Computed values

r2SCAN gives CoB (P213, no. 198) (remark: the magnetic order is undecided) a highest magnetic moment on any atom of 0.31 Bohr magnetons, a saturation magnetisation μ_0M_s of 0.19 T, an abs((N_↑ − N_↓)/(N_↑ + N_↓)) at EF of 30 % and an energy of the lowest non-ferromagnetic order relative to the ferromagnetic state of 3 meV per magnetic atom.
r²SCAN+rVV10 predicts that CaMn2N2 (I4/mmm) has a highest magnetic moment on any atom of 3.06 Bohr magnetons, a saturation magnetisation μ_0M_s of 0.00 T and an energy of the lowest non-ferromagnetic order relative to the ferromagnetic state of -439 meV per magnetic atom.
r2SCAN predicts that Co4Li3O8 (P-3m1, no. 164) (remark: the magnetic order is undecided) has a highest magnetic moment on any atom of 0.32 Bohr magnetons, a saturation magnetisation μ_0M_s of 0.00 T, an abs((N_↑ − N_↓)/(N_↑ + N_↓)) at EF of 0.0 % and an energy of the lowest non-ferromagnetic order relative to the ferromagnetic state of -3 meV per magnetic atom.
PBE predicts that AgF4 (Cmce, no. 64) has a highest magnetic moment on any atom of 0.07 Bohr magnetons, a saturation magnetisation μ_0M_s of 0.03 T, an abs((N_↑ − N_↓)/(N_↑ + N_↓)) at EF of 66 % and an energy of the lowest non-ferromagnetic order relative to the ferromagnetic state of 2.7 meV per magnetic atom.
r²SCAN+U predicts that Mn2CO6Se (Pmn21, no. 31) has a highest magnetic moment on any atom of 4.21 Bohr magnetons, a saturation magnetisation μ_0M_s of 0.00 T and an energy of the lowest non-ferromagnetic order relative to the ferromagnetic state of -19 meV per magnetic atom.
r²SCAN+U predicts that K3TiF6 (P21/c) (remark: the magnetic order is undecided) has a highest magnetic moment on any atom of 0.72 Bohr magnetons, a saturation magnetisation μ_0M_s of 0.07 T and an energy of the lowest non-ferromagnetic order relative to the ferromagnetic state of 0.0 meV per magnetic atom.
r2SCAN predicts that CeB4 (P4/mbm) (remark: the magnetic order is undecided) has a highest magnetic moment on any atom of 0.22 Bohr magnetons, a saturation magnetisation μ_0M_s of 0.06 T, an abs((N_↑ − N_↓)/(N_↑ + N_↓)) at EF of 30 % and an energy of the lowest non-ferromagnetic order relative to the ferromagnetic state of 0.0 meV per magnetic atom.
r²SCAN+U predicts that CoMgO2 (Pna21, no. 33) has a highest magnetic moment on any atom of 2.48 Bohr magnetons, a saturation magnetisation μ_0M_s of 0.00 T and an energy of the lowest non-ferromagnetic order relative to the ferromagnetic state of -26.7 meV per magnetic atom.
r²SCAN+U predicts that NiCuNaF6 (Pc, no. 7) has a highest magnetic moment on any atom of 1.62 Bohr magnetons, a saturation magnetisation μ_0M_s of 0.00 T and an energy of the lowest non-ferromagnetic order relative to the ferromagnetic state of -176.2 meV per magnetic atom.
r2SCAN gives ULuSe4 (Imm2, no. 44) a highest magnetic moment on any atom of 2.15 Bohr magnetons, a saturation magnetisation μ_0M_s of 0.00 T, an abs((N_↑ − N_↓)/(N_↑ + N_↓)) at EF of 0.0 % and an energy of the lowest non-ferromagnetic order relative to the ferromagnetic state of -10 meV per magnetic atom.
r2SCAN predicts that rhombohedral ZrCoF6 has a highest magnetic moment on any atom of 2.63 Bohr magnetons and a saturation magnetisation μ_0M_s of 0.29 T.
r2SCAN gives VAlBO4 (Pnma, no. 62) a highest magnetic moment on any atom of 2.06 Bohr magnetons, a saturation magnetisation μ_0M_s of 0.00 T and an energy of the lowest non-ferromagnetic order relative to the ferromagnetic state of -325 meV per magnetic atom.
r²SCAN+rVV10 gives Fe4NaS4 (P1, no. 1) a highest magnetic moment on any atom of 3.07 Bohr magnetons, a saturation magnetisation μ_0M_s of 0.00 T and an energy of the lowest non-ferromagnetic order relative to the ferromagnetic state of -156 meV per magnetic atom.
r2SCAN predicts that FePO4 (Fddd, no. 70) has a highest magnetic moment on any atom of 3.76 Bohr magnetons, a saturation magnetisation μ_0M_s of 0.00 T and an energy of the lowest non-ferromagnetic order relative to the ferromagnetic state of -43 meV per magnetic atom. Experiment gives FePO4 (Pnma) an ordered moment of 4.15 μB (for Fe, at 2 K, by neutron diffraction, on a powder).
r²SCAN+rVV10 predicts that PbFCl-type EuBrF (remark: the magnetic order is undecided) has a highest magnetic moment on any atom of 6.77 Bohr magnetons, a saturation magnetisation μ_0M_s of 1.30 T and an energy of the lowest non-ferromagnetic order relative to the ferromagnetic state of 0.0 meV per magnetic atom.
HSE06 predicts that Fe2Ge2O7 (C2/m, no. 12) has a highest magnetic moment on any atom of 4.01 Bohr magnetons, a saturation magnetisation μ_0M_s of 0.00 T and an energy of the lowest non-ferromagnetic order relative to the ferromagnetic state of -47 meV per magnetic atom.
r2SCAN predicts that Fe2Na3O5 (P1, no. 1) has a highest magnetic moment on any atom of 3.46 Bohr magnetons, a saturation magnetisation μ_0M_s of 0.09 T and an energy of the lowest non-ferromagnetic order relative to the ferromagnetic state of -141 meV per magnetic atom.
PBE predicts that NiU2Sb4 (P-4m2, no. 115) has a highest magnetic moment on any atom of 2.01 Bohr magnetons, a saturation magnetisation μ_0M_s of 0.00 T, an abs((N_↑ − N_↓)/(N_↑ + N_↓)) at EF of 0.0 % and an energy of the lowest non-ferromagnetic order relative to the ferromagnetic state of -27 meV per magnetic atom.
r2SCAN predicts that Pd2Mg3Y12 (I4/mmm, no. 139) has a highest magnetic moment on any atom of 0.10 Bohr magnetons, a saturation magnetisation μ_0M_s of 0.05 T, an abs((N_↑ − N_↓)/(N_↑ + N_↓)) at EF of 16 % and an energy of the lowest non-ferromagnetic order relative to the ferromagnetic state of 12.9 meV per magnetic atom.
r²SCAN+rVV10 gives cubic Laves phase Mn2Gd a highest magnetic moment on any atom of 7.24 Bohr magnetons, a saturation magnetisation μ_0M_s of 0.00 T, an abs((N_↑ − N_↓)/(N_↑ + N_↓)) at EF of 0.0 % and an energy of the lowest non-ferromagnetic order relative to the ferromagnetic state of -294 meV per magnetic atom. Experiment gives it a saturation magnetisation of 0.2 T (MgCu2 type, 0 K).
PBE predicts that AuGdBaSe3 (Cmcm, no. 63) has a highest magnetic moment on any atom of 6.88 Bohr magnetons, a saturation magnetisation μ_0M_s of 0.00 T and an energy of the lowest non-ferromagnetic order relative to the ferromagnetic state of -3 meV per magnetic atom.
r2SCAN predicts that Ca2CoNi2Rh (C2/m) has a highest magnetic moment on any atom of 1.83 Bohr magnetons, a saturation magnetisation μ_0M_s of 0.27 T, an abs((N_↑ − N_↓)/(N_↑ + N_↓)) at EF of 26 % and an energy of the lowest non-ferromagnetic order relative to the ferromagnetic state of 42 meV per magnetic atom.
r²SCAN+rVV10 gives MoTa3S8 (R3m, no. 160) a highest magnetic moment on any atom of 0.23 Bohr magnetons, a saturation magnetisation μ_0M_s of 0.05 T, an abs((N_↑ − N_↓)/(N_↑ + N_↓)) at EF of 49 % and an energy of the lowest non-ferromagnetic order relative to the ferromagnetic state of 10.3 meV per magnetic atom.
r2SCAN gives AlPtMn (P63/mmc, no. 194) (remark: the magnetic order is undecided) a highest magnetic moment on any atom of 3.96 Bohr magnetons, a saturation magnetisation μ_0M_s of 1.04 T, an abs((N_↑ − N_↓)/(N_↑ + N_↓)) at EF of 3 % and an energy of the lowest non-ferromagnetic order relative to the ferromagnetic state of 2 meV per magnetic atom.
r²SCAN+U gives FeLi2SiO4 (P4/nmm, no. 129) a highest magnetic moment on any atom of 3.43 Bohr magnetons, a saturation magnetisation μ_0M_s of 0.00 T and an energy of the lowest non-ferromagnetic order relative to the ferromagnetic state of -13.1 meV per magnetic atom.
r2SCAN gives EuB4O7 (P1, no. 1) (remark: the magnetic order is undecided) a highest magnetic moment on any atom of 6.77 Bohr magnetons, a saturation magnetisation μ_0M_s of 0.75 T and an energy of the lowest non-ferromagnetic order relative to the ferromagnetic state of 0.0 meV per magnetic atom.
r2SCAN predicts that spinel Cr2CdO4 (Fd-3m, no. 227) has a highest magnetic moment on any atom of 2.45 Bohr magnetons, a saturation magnetisation μ_0M_s of 0.00 T and an energy of the lowest non-ferromagnetic order relative to the ferromagnetic state of -2 meV per magnetic atom.
r2SCAN predicts that AlFe4LiO8 (R3m, no. 160) has a highest magnetic moment on any atom of 3.85 Bohr magnetons, a saturation magnetisation μ_0M_s of 0.82 T and an energy of the lowest non-ferromagnetic order relative to the ferromagnetic state of -177 meV per magnetic atom. Measurements on Li(Fe0.8Al0.2)5O8 (alloy) find a saturation moment per atom of 0.0886 μB (absolute saturation, 0 K).
r2SCAN predicts that CuTi2O5 (C2/m) has a highest magnetic moment on any atom of 0.57 Bohr magnetons.
r2SCAN gives GdGa2 (P42/mmc) a highest magnetic moment on any atom of 7.19 Bohr magnetons, a saturation magnetisation μ_0M_s of 0.01 T, an abs((N_↑ − N_↓)/(N_↑ + N_↓)) at EF of 7 % and an energy of the lowest non-ferromagnetic order relative to the ferromagnetic state of -3 meV per magnetic atom.
r²SCAN+rVV10 predicts that Mn2NaAsTe (P3m1, no. 156) has a highest magnetic moment on any atom of 4.18 Bohr magnetons, a saturation magnetisation μ_0M_s of 0.00 T and an energy of the lowest non-ferromagnetic order relative to the ferromagnetic state of -269.2 meV per magnetic atom.
r²SCAN+rVV10 gives Pt2NiCo (P4/mmm, no. 123) a highest magnetic moment on any atom of 2.21 Bohr magnetons, a saturation magnetisation μ_0M_s of 0.84 T, an abs((N_↑ − N_↓)/(N_↑ + N_↓)) at EF of 60 % and an energy of the lowest non-ferromagnetic order relative to the ferromagnetic state of 48 meV per magnetic atom.